Computed values

1. orthorhombic Co3Ni2Ru5 (Amm2, orthorhombic), Amm2 ordering, 50% unlike pairs: PBEsol crystal density 11.21 g cm⁻³, average nearest-neighbor distance ⟨dNN⟩ 2.510 angstrom, lattice parameter a 3.646 angstrom, lattice parameter b 3.646 angstrom, unit-cell edge length c 17.82 angstrom
2. monoclinic Fe2Ni3Pt5 (C2/m, monoclinic): EAM (force field) B0 212 GPa
3. cubic AsCu3Se4 (P-43m, cubic), -3% uniaxial strain parallel to [001]: HSE06 calculated bandgap energy 0.00 eV [lab value: unstrained AsCu3Se4 (I-42m): band gap = 0.88 eV (298 K)]
4. tetragonal Mg4Pd3Pt3Ta2 (P4/mmm, tetragonal): HSE06 calculated bandgap energy 0.00 eV
5. trigonal Al3As2Ga3P4 (P3m1, trigonal): r2SCAN vt (polycrystal) 3.742 km/s, elastic Debye temperature θD 446.8 K
6. rhombohedral CSn (R3m, rhombohedral): PBEsol enthalpy of formation 0.75 eV per atom
7. monoclinic Br3Cl2GeIRb2 (Cm, monoclinic): PET-OMat-S (machine-learned potential) B0 8 GPa
8. monoclinic CdI3Li (C2/m, monoclinic): rev-vdW-DF2 directionally averaged hole effective mass (harmonic mean) 0.734 m_e
9. Pb4CdTe5 (I4/mmm): HSE06 average volume per atom 33.3 Å^3/atom
10. orthorhombic C14H9I (Pnma, orthorhombic): HSE06+D3(BJ) calculated direct gap Eg,dir 3.419 eV, directionally averaged hole effective mass (harmonic mean) 3.402 m_e
11. CsK2Cr3Te6 (C2/m), spins alternating (100) planes: SCAN0 net magnetization 0.00 Bohr magnetons per atom
12. cubic Mn7Pb (Fm-3m, cubic): r2SCAN crystal density 7.132 g cm⁻³, average nearest-neighbor distance ⟨dNN⟩ 2.899 angstrom, lattice parameter a 8.199 angstrom, average of the 12 shortest interatomic distances from the Pb site 2.899 angstrom
13. triclinic C6H3I2NSe3 (P-1, triclinic): HSE06+D3(BJ) (remark: doubtful: it includes the strain energy of another functional's geometry) enthalpy of formation 0.24 eV per atom
14. trigonal InScSe2 (P-3m1, trigonal): LDA enthalpy of formation -1.16 eV per atom
15. monoclinic Pt2SrZn3 (C2/m, monoclinic): PET-OMat-S (machine-learned potential) elastic Debye temperature θD 169.8 K
16. CaMnRuSi2 (I-4m2), spins parallel: BEEF-vdW net magnetization 0.46 Bohr magnetons per atom
17. trigonal HfPtSnTe6 (P3m1, trigonal), under 4.5 GPa: rev-vdW-DF2 calculated bandgap energy 0.00 eV
18. monoclinic ordered Sn2HgS1.5Te1.5 (Pm, monoclinic), under 2 GPa: PBEsol average volume per atom 27.5 Å^3/atom
19. Ca2Ge4Se3S3 (P2/m): HISS calculated bandgap energy 1.41 eV
20. orthorhombic Cu2GeTe4Zn (Ama2, orthorhombic): SCAN+rVV10 density of states within about 0.4 eV of the Fermi energy 0.346 states/eV per atom
21. triclinic CuLiMgSSnTe3 (P1, triclinic): PBEsol directionally averaged hole effective mass (harmonic mean) 0.452 m_e, median optical transition energy 3.409 eV
22. rhombohedral Al4PtRh3 (R-3m, rhombohedral): vdW-DF-cx density of states within about 0.2 eV of the Fermi energy 0.652 states/eV per atom
23. trigonal CV2 (P-3m1, trigonal): PBEsol average volume per atom 10.7 Å^3/atom [lab value: CV2 (Pbcn): volume = 10.99 Å³/atom (diffraction)]
24. hexagonal In3PtSn2Sr3 (P-62m, hexagonal), +1% strain along [0001], no Poisson relaxation: r2SCAN calculated bandgap energy 0.00 eV
25. rhombohedral As2Bi3In7Sb2 (R3m, rhombohedral): PET-MAD-S 1.6 (machine-learned potential) modulus of rigidity (Hill average) 20.21 GPa, Young's modulus (Voigt–Reuss–Hill average) 52.25 GPa, elastic constant C11 73.28 GPa, elastic constant C12 28.79 GPa, elastic constant C13 24.12 GPa, elastic constant C33 76.97 GPa
26. rhombohedral AlCu4Ni2 (R3m, rhombohedral), (0001) biaxial strain, ε∥ = -2.4%, ε⊥ = 0: PBEsol (remark: doubtful) electron spin polarization in an energy window around EF -17.45 %, max. atomic spin moment ms 0.228 μ_B, energy difference ΔE with respect to the unstrained lattice 17.66 meV/atom
27. tetragonal Mn3Pt (P-4m2, tetragonal), +1.6% uniaxial strain parallel to [100]: PBEsol average volume per atom 12.7 Å^3/atom [lab value: unstrained Mn3Pt (Pm-3m): volume = 14.08 Å³/atom (diffraction)]
28. monoclinic Ga2N4SnZn (Pm, monoclinic): r2SCAN lattice parameter a 5.349 angstrom, lattice parameter b 3.282 angstrom, unit-cell edge length c 5.660 angstrom, crystal density 6.343 g cm⁻³, average nearest-neighbor distance ⟨dNN⟩ 1.961 angstrom, interaxial angle β in the conventional cell 90.02 deg
29. CuC4N6 (P42/mnm): PBEsol (remark: doubtful) lattice parameter a 6.984 angstrom, average of the 6 shortest interatomic distances from the Cu site 2.146 angstrom
30. orthorhombic CoGa2O6 (Pnnm, orthorhombic), at the lattice parameters of IrGa2O6: HSE06 net magnetization 0.33 Bohr magnetons per atom
31. orthorhombic PdSSi (Pca2_1, orthorhombic): MACE-MPA-0 (machine-learned potential) modulus of rigidity (Hill average) 28.75 GPa, Young's modulus (Voigt–Reuss–Hill average) 77.25 GPa, Poisson's ratio νH in the Hill approximation 0.344, longitudinal sound velocity vl (polycrystalline) 4.692 km/s, vt (polycrystal) 2.290 km/s, elastic Debye temperature θD 298.9 K
32. orthorhombic As5B6N (Pmm2, orthorhombic): HSE06 calculated direct gap Eg,dir 1.167 eV